First-principles data

F3NaZn (R3c) / HSE06 / E_form -2.7 eV atom⁻¹ [experimental value: F3NaZn (Pnma): formation enthalpy = -1344 kJ/mol, or -2.785 eV/atom (powder, 298 K, solution calorimetry in nitric acid)]
C3H2F6O4S2 (P21), under 1 GPa pressure / r2SCAN+D3(BJ) / effective mass of electrons 3.32 m₀
Ge2W (P6222) / GGA-PBEsol / bulk modulus K 190 GPa
La5Ag4Sn (P4/mmm), +3.38% shear strain between [110] and [001] / vdW-DF3-opt2 / D(E) averaged from about 0.2 eV below to about 0.2 eV above EF 1.070 states/eV per atom
Ba2GaO6Ta (Fm-3m) / SCAN / average volume per atom 13 Å³ per atom
CaGa4O7 (C2/c), uniaxial [010] strain of +1.5%, laterally clamped / r²SCAN / effective mass of electrons 0.36 m₀
FeCo6Pd (Pmm2) / HISS / net spin moment 1.8 μB/atom
Al5IrNi3Ru (P-1), P-1 site ordering, fraction of unlike pairs = 67% / r²SCAN / average volume per atom 13 Å³ per atom
Br6Cs3Sb (Fm-3m) / GGA-PBEsol / E_form -1.4 eV atom⁻¹
Hf4N2O5 (I4cm) / HISS / effective mass of electrons 0.76 m₀
C7H5Bi (Pc) / HSE06+D3 / bulk modulus K 11 GPa
Mn2Pt10AsP (I4/mmm), spins ferromagnetic / GGA-PBEsol / net spin moment 0.6 μB/atom
Mg2PN3 (Cmc21), -1.2% biaxial strain in the (100) plane / mBEEF / mh* (harmonic average over directions) 1.166 m₀
Ca2Co2Mg (Immm) / HSE06 (remark: doubtful: the run may have ended in a false, metastable or unconverged electronic or spin state) / D(E) averaged from about 0.2 eV below to about 0.2 eV above EF 0.478 states/eV per atom / spin polarization near the Fermi level -18.76 % / Hill shear modulus 9.19 GPa / Young's modulus E in the Hill approximation 25.26 GPa / highest spin moment of any atom 1.977 μB
C4HfSi2W (P3m1), P3m1 site ordering, fraction of unlike pairs = 10% / r²SCAN / D(E) averaged from about 0.4 eV below to about 0.4 eV above EF 0.249 states/eV per atom / energy measured from that of the P3m1 ordering with an unlike-pair fraction of 20% -23.84 meV/atom
Cu3NiPd (C2/c) / r²SCAN / average Ni-site bond length (12 nearest neighbors) 2.566 Å
Co2Nb (P63/mmc), -1.5% equibiaxial strain in (10-10) / HSE06 (remark: doubtful: the reference from which the result counts may be unsound) / energy relative to the unstrained structure -8.518 meV/atom / half-trace of the in-plane stress tensor (compression negative) 2.492 GPa
beta-cristobalite-type GeO2 (I-42d) / GAM / bulk modulus K 31 GPa [experimental value: GeO2 (rutile, P42/mnm): bulk modulus = 265 GPa]
BaO3Pd (P63/mmc) / SCAN / E_form -1.8 eV atom⁻¹
AgCd2GaS4 (I-42m) / HSE06 / effective mass of electrons 0.18 m₀
VW3Zr2 (P4/mmm) / r²SCAN / E_form 0.2 eV atom⁻¹
C6H6N2O4S (Cc), +2.25% shear, axes [001] and [010] / HSE06+D3 / computed direct band gap 3.915 eV / energy relative to the unstrained structure 0.051 meV/atom / shearing stress 0.076 GPa
Ti2Ag3 (I4/mmm), at 5 GPa / r²SCAN / net spin moment 0.4 μB/atom
C4H20Cl6Ir2O6 (P-1), uniaxially strained by +3% along [100] / rVV10 / energy relative to the unstrained structure 0.659 meV/atom / σ (uniaxial, tension positive) 0.620 GPa